Simulation summary

Cs3Tl2GaO6 (C2/m) / hybrid DFT (HSE06) / G_Hill 24.32 GPa / Hill-averaged Young's modulus 66.96 GPa / CsTlO2–CsGaO2 mixing energy (R-3m endmembers as reference) 6.718 meV/atom / Poisson's ratio ν_H in the Hill approximation 0.376 / isotropic aggregate V_P 3.920 km s⁻¹ / v_t (polycrystal) 1.746 km s⁻¹
MnCO3 (P2/c), neutral C-site vacancy (V(C)), 40-atom simulation cell, with respect to the elemental phases / DFT (PBEsol) (remark: not the ground state) / formation energy 3.40 eV
(001) NiCu surface (C2/m), thickness t = 8.5 Å / DFT (r2SCAN) (remark: doubtful) / spin polarisation in the vicinity of the Fermi level -62.51 %
PtCuAl (P-3m1), Ni substituting for Pt, 1 in 12 / DFT (r2SCAN) / energy of substitution 0.97 eV
(11-20) SrHOBr surface (P6_3mc), thickness t = 4.1 Å / WC / VBM depth below vacuum 5.83 eV
LiLuTe2 (P-3m1) / DFT (PBEsol) / m_e* 0.41 m₀
KZnP (P6_3/mmc), Te atom occupying a P lattice site (Te(P)), 1-in-8 replacement / DFT (PBEsol) / energy of substitution 0.60 eV
MoAl4 (Cm), Mg atom occupying a Mo lattice site (Mg(Mo)) (10-fold site), 1-in-6 replacement / PET-OMAD-S (machine-learned potential) / energy of substitution 1.99 eV
(110) La3FeC3 surface (Cmcm), thickness t = 13.4 Å / hybrid DFT (HSE06) (remark: doubtful) / work function 2.60 eV
Zr2Zn3Ga3 (Pmmm), Ge atom occupying a Ga lattice site (Ge(Ga)) (next to 2 Ga, 6 Zn and 4 Zr), 1-in-12 replacement / DFT (PBEsol) / energy of substitution 0.11 eV
(010) LaN2 surface (C2/c), thickness t = 6.1 Å / DFT (r2SCAN) / work function 2.24 eV
Ta2WAu (Ama2) / PET-OMAD-S (machine-learned potential) / average volume per atom 16.8 Å³ per atom
ordered Hf0.5ZrTi0.5MoO6 (P1) / DFT (PBEsol) / mean separation ⟨d⟩ between hafnium and its 7 closest neighbors 2.135 Å
Cs2ThBr6 (Fm-3m) / hybrid DFT (HSE06) / enthalpy of formation -2.07 eV atom⁻¹
NbCo2Al3 (P4/mmm), (110) surface, 4.0 Å film / hybrid DFT (HSE06) / density of states within about 0.2 eV of the Fermi energy 0.365 states/eV per atom
Mg3Gd (Fm-3m) / MACE-MPA-0 (machine-learned potential) (remark: not the ground state) / average volume per atom 24.6 Å³ per atom; vs experimental value: volume 24.41 Å³/atom (diffraction)
Pt5SiBi (P4/mmm), neutral Pt on the Bi site (Pt(Bi)), 28-atom simulation cell, with respect to the elemental phases / hybrid DFT (HSE06) (remark: doubtful: it includes the strain energy of another functional's geometry) / formation energy 0.47 eV
(100) Ca2MgAsSb surface (Cmc2_1), thickness t = 6.6 Å / MS0 (remark: doubtful: it includes the strain energy of another functional's geometry) / γ_surf 0.89 J/m^2
SrNiCu2Ga4 (R-3m) / AM05 (remark: doubtful: it includes the strain energy of another functional's geometry) / enthalpy of formation -0.29 eV atom⁻¹
KRuO3 (R-3m), Ir atom occupying a Ru lattice site (Ir(Ru)), 1-in-8 replacement / hybrid DFT (HSE06) / energy of substitution 1.39 eV
InGaTe3 (P1), neutral Te vacancy (next to 2 Ga and 1 In), 30-atom cell, from the pure elements / r2SCAN+D4 / formation energy 2.41 eV
(110) Ag2BiSbSe4 surface (Imma), thickness t = 11.4 Å / DFT (r2SCAN) / CBM depth below vacuum 3.85 eV
(110) Zr4ZnIn surface (C2/m), thickness t = 14.5 Å / DFT (r2SCAN) / γ_surf 1.57 J/m^2
SnGeO3 (P2_1/c) / rVV10 / bulk modulus B_0 22 GPa
(101) CuInSn surface (P4_2/mmc), thickness t = 7.3 Å / hybrid DFT (HSE06) / calculated band-gap energy 0.00 eV
ordered Mg0.4Cd0.4Hg0.2Se0.2Te0.8 (Cm) / DFT (r2SCAN) / bulk modulus B_0 40 GPa
ZrCoSi (Pnma), Ga atom occupying a Si lattice site (Ga(Si)), 1-in-8 replacement / hybrid DFT (HSE06) / density of states within about 0.4 eV of the Fermi energy 0.447 states/eV per atom
Zn2SnGeO6 (R3) / DFT (r2SCAN) / orientationally averaged effective hole mass (harmonic average) 2.823 m₀ / ZnSnO3–ZnGeO3 mixing energy (R3c endmembers as reference) 3.800 meV/atom
(110) PbSbO2I surface (P2_1/m), thickness t = 11.0 Å / DFT (r2SCAN) / VBM depth below vacuum 6.08 eV
SnSi3 (Imm2), (010) surface, 19.8 Å film, hydrogen-capped / hybrid DFT (HSE06) / z_max − z_min of the non-H nuclei in the slab 17.50 Å / minimum interatomic distance excluding H atoms 2.361 Å
WPd4 (I4/m), (001) surface, 9.6 Å film / HISS+SOC / work function 4.89 eV
Rh3Sn (Pm-3m) / rMS-RPBEl / density of states within about 0.4 eV of the Fermi energy 0.998 states/eV per atom